Experimentally, NaCl (Fm-3m) has a volume of 21.99 Å³/atom (293 K, diffraction). rocksalt sodium chloride [Fm-3m] was studied in DFT (PBEsol), where its volume equals 22.1 Å³ per atom.
As measured, unstrained GeO2 (P42/mnm) has a volume of 9.23 Å³/atom (diffraction). Within rigid-ion Morse (force field), rutile GeO2 [P42/mnm] (+0.75% biaxial strain in the (001) plane) is found to have a volume of 9.5 Å³ per atom.
Within DFT (PBEsol), ordered GaP<sub>0.25</sub>As<sub>0.75</sub> [P-43m] is found to have a volume of 22.0 Å³ per atom.
In experiments on YS (Fm-3m) at ambient pressure, the volume is 20.65 Å³/atom (diffraction). NaCl-type yttrium monosulfide (at 1 GPa) was studied in r2SCAN meta-GGA, where its volume equals 20.9 Å³ per atom.
In experiments on unstrained PbTiO3 (P4mm), the volume is 12.62 Å³/atom (298 K, diffraction). Within r2SCAN meta-GGA, tetragonal lead titanate (-1% biaxial strain in the (001) plane) is found to have a volume of 13.1 Å³ per atom.
As measured, unstrained BAs (F-43m) has a volume of 13.63 Å³/atom (diffraction). Within PBE+D2, c-boron arsenide (-1.2% biaxial strain in the (111) plane) is found to have a volume of 13.3 Å³ per atom.
Experimentally, SnSb (Fm-3m) has a volume of 28.79 Å³/atom (diffraction). rock-salt SnSb [Fm-3m] was studied in DFT (PBEsol), where its volume equals 28.2 Å³ per atom.
RuVN2 [P-6m2] was studied in DFT (PBEsol), where its volume equals 9.0 Å³ per atom.
ordered Ga<sub>0.5</sub>Al<sub>0.5</sub>Sb [R3m] was studied in DFT-LDA, where its volume equals 28.1 Å³ per atom.
When CoSi2 (Fm-3m) at ambient pressure is measured, the volume is 12.87 Å³/atom (diffraction). fluorite-type cobalt disilicide (at 5 GPa) was studied in GFN1-xTB (tight binding), where its volume equals 13.3 Å³ per atom.
In the lab, InP (F-43m) at ambient pressure shows a volume of 25.41 Å³/atom (diffraction). Within DFT (PBEsol), zinc-blende InP [F-43m] (at 6 GPa) is found to have a volume of 23.5 Å³ per atom.
Experiment gives unstrained ZnTe (F-43m) a volume of 28.22 Å³/atom (diffraction). Within PET-OMAD-S (machine-learned potential), zincblende zinc telluride (-0.5% biaxial strain in the (001) plane) is found to have a volume of 27.9 Å³ per atom.
CdPbSe<sub>2</sub> [P-4m2] was studied in WC, where its volume equals 33.1 Å³ per atom.
Within DFT (PBEsol), WVN<sub>2</sub> [P-6m2] is found to have a volume of 9.3 Å³ per atom.
In experiments on unstrained AlSb (F-43m), the volume is 28.86 Å³/atom (diffraction). aluminum antimonide [F-43m] (-1.5% uniaxial strain along [001]) was studied in PET-OMat-S (machine-learned potential), where its volume equals 30.1 Å³ per atom.
When TiPdGe (P-62m) at ambient pressure is measured, the volume is 15.52 Å³/atom (293 K, diffraction). Within PET-OMat-S+D3(BJ) (machine-learned potential), TiPdGe [F-43m] (at 5 GPa) is found to have a volume of 16.5 Å³ per atom.